Calculated properties

When Li₂MgO₂ [P3̄m1] is calculated with r2SCAN, the atomic volume is 8 Å^3/atom.

When ThFe₄P₂ [P4₂/mnm] is calculated with r2SCAN, the net spin moment is 1.4 μ_B/atom.

When Ca3PN [Pm-3m] is calculated with r²SCAN+rVV10, the net spin moment is 0.0 μ_B/atom.

When Cs₃Pb₂F₉ [R3m] is calculated with r²SCAN+rVV10, the net spin moment is 0.0 μ_B/atom.

We ran r2SCAN on NaIrB [P6₃/mmc] and found that its net spin moment is 0.0 μ_B/atom.

We ran r²SCAN+rVV10 on CuFeSe₂ [Pna2₁] and found that its atomic volume is 21 Å^3/atom. Experimentally, CuFeSe2 (P-42c) has a volume of 21.12 Å³/atom (diffraction).

When CsTc₂Br₉ [P6̄m2] is calculated with r²SCAN+rVV10, the net spin moment is 0.0 μ_B/atom.

We ran PBEsol on CaS·2H₂O [P4mm] (compare: mixture) and found that its V_0 (PBEsol) is 10.11 Å^3/atom and its PBEsol formation enthalpy ΔH_f at 0 K is -1.322 eV per atom.